Simulation summary

orthorhombic Ba2CoO3 (#71)
functional: hybrid DFT (HSE06)
net magnetic moment: 0.17 μB/atom

orthorhombic HfV3N2 (#38), cell parameters taken from HfZr3N2
functional: DFT-PBEsol
net magnetic moment: 0.14 μB/atom

cubic FeNi2Ge (#225)
functional: PBEsol+SOC
net magnetic moment: 0.79 μB/atom

tetragonal Cr3WSb8 (#89)
functional: optPBE-vdW
net magnetic moment: 0.62 μB/atom

NiAuCu2 (R3m)
functional: AM05
remark: doubtful
net magnetic moment: 0.08 μB/atom

triclinic MnCr2Te4 (#2)
functional: DFT (LDA)
net magnetic moment: 0.00 μB/atom

tetragonal EuAg3Ga (#107)
functional: hybrid DFT (HSE06)
remark: doubtful: it relaxed to a cell whose proportions differ from the given one's by over 8%
net magnetic moment: 1.44 μB/atom

monoclinic TiNbCo10 (#12)
functional: SOGGA11
net magnetic moment: 0.83 μB/atom

orthorhombic copper metagermanate
functional: TPSSh
remark: not the ground state
net magnetic moment: 0.20 μB/atom

monoclinic BaCaFe (#11)
functional: DFT-PBEsol
net magnetic moment: 0.68 μB/atom

orthorhombic MgCuZn2O4 (#25)
functional: B1WC
net magnetic moment: 0.12 μB/atom

Ni4Au (C2/m)
functional: DFT (r2SCAN)
net magnetic moment: 0.59 μB/atom

tetragonal Fe7Ga (#139), biaxially strained by +3% in the (110) plane, cell otherwise fixed
functional: DFT-PBEsol
net magnetic moment: 2.04 μB/atom

monoclinic MnFeCo2Ni6 (#6)
functional: r²SCAN+rVV10
net magnetic moment: 1.41 μB/atom

L21 MnFe2Si, -1.6% (110) biaxial strain
functional: DFT-PBEsol
net magnetic moment: 0.75 μB/atom
experiment: unstrained MnFe2Si (Fm-3m): saturation moment per atom 0.525 μB (magnetization)

PdCoIn2 (Fm-3m)
functional: DFT (LDA)
net magnetic moment: 0.09 μB/atom